crystal	space group	system	method	volume [Å3/atom]	experiment
Cu<sub>3</sub>NbSe<sub>2</sub>S<sub>2</sub>	Cmm2, orthorhombic	-	DFT (r2SCAN)	21.6	-
rocksalt SnSe	Fm-3m, cubic	-	DFT (LDA)	26.1	volume = 27.27 Å³/atom (diffraction)
WNiSi4	C2/m	-	PET-OMat-S (machine-learned potential)	14.4	-
GaAl<sub>3</sub>As<sub>4</sub>	Amm2, orthorhombic	-1.5% uniaxial strain along [100]	GFN1-xTB (tight binding)	22.1	-
W3MoS8	Pm	-	vdW-DF-cx	17.8	-
Tl<sub>3</sub>TaSe<sub>4</sub>	I-43m, cubic	-	revPBE	34.2	-
Nb<sub>8</sub>C<sub>5</sub>	R-3m, rhombohedral	-	SevenNet-l3i5 (machine-learned potential)	13.6	-
Ag<sub>2</sub>ZnSiSe<sub>4</sub>	I-4, tetragonal	-	DFT (LDA)	22.8	-